DFT results

A15 Nb3Ge in Pm-3n, Pb substituting for Ge, 1 in 8 | DFT-PBEsol | electronic density of states near the Fermi level (within about 0.4 eV) 1.075 states/eV per atom
orthorhombic HgP2 in Pna21 | r²SCAN+D3(BJ)+SOC (remark: doubtful) | average electron effective mass 0.61 mₑ
orthorhombic Mg3In2Ga in Cmmm | DFT (LDA) (remark: doubtful: it includes the strain energy of another functional's geometry) | formation energy per atom -0.09 eV/atom
BaSrZn2Sn2 in P-3m1, neutral Zn-on-Sn antisite, 24-atom cell, from the pure elements | PET-OMAD-S (machine-learned potential) | formation energy 1.33 eV
Cd4SeTe3 in Amm2 | DFT-r2SCAN | a 4.570 Å | b 9.135 Å | unit-cell edge length c 12.88 Å
TiNb2C in P63/mmc, (10-10) surface, 8.0 Å film | r²SCAN+SOC | electronic density of states near the Fermi level (within about 0.2 eV) 1.122 states/eV per atom
Sn3S4Se2, two-dimensional crystal | DFT-PBEsol | calculated largest energy gap near the Fermi level 0.949 eV | calculated occupied-unoccupied gap 0.949 eV
hexagonal HfTiSi in P-62m | DFT-r2SCAN | volume 17.1 Å³/atom
orthorhombic Mn3B4 in Immm, (1 0 0) face, 4.4 Å thin film | DFT-HSE06 | electronic density of states near the Fermi level (within about 0.2 eV) 0.194 states/eV per atom | spin polarization ratio near the Fermi energy 20.02 % | largest atomic spin magnetic moment 3.614 μ_B
rhombohedral Mg2HgZn2Se5 in R3m | PET-OMat-S (machine-learned potential) | formation energy per atom -0.80 eV/atom
hexagonal yttrium indium oxide in P63cm, Ta on the Y site (Ta(Y)) (site 2 of 2), 1 out of 6 | DFT-HSE06 (remark: doubtful: the k-mesh, or the interpolation on it, may be too coarse) | calculated largest energy gap near the Fermi level 2.748 eV | net μ_spin per cell 0.999 μ_B | largest atomic spin magnetic moment 0.122 μ_B; vs lab value: undoped YInO3 (P63cm): band gap = 3.8 eV (powder, diffuse reflectance edge)
tetragonal NiCu2Zn3 in P4/mmm, (1 0 1) face, 10.4 Å thin film | DFT (LDA) (remark: doubtful: it includes the strain energy of another functional's geometry) | surface energy 1.82 J/m²
tetragonal Ba2CdSe2F2 in P-4m2, S on the F site (S(F)) (site 1 of 2), 1 out of 8 | DFT-PBEsol | substitutional energy 5.88 eV
tetragonal Hf2TiNi in P4/mmm, (1 1 0) face, 6.6 Å thin film | r²SCAN+rVV10 | E_vac − EF 4.02 eV
tetragonal V8Au in I4/mmm, (1 0 1) face, 11.6 Å thin film | r²SCAN+D3(BJ)-ATM | E_vac − EF 3.74 eV
Bi4Sb2Se4Te5 in P1, P substituting for Sb (next to 4 Se and 2 Te), 1 in 4 | r²SCAN+rVV10 | calculated largest energy gap near the Fermi level 0.479 eV | calculated occupied-unoccupied gap 0.479 eV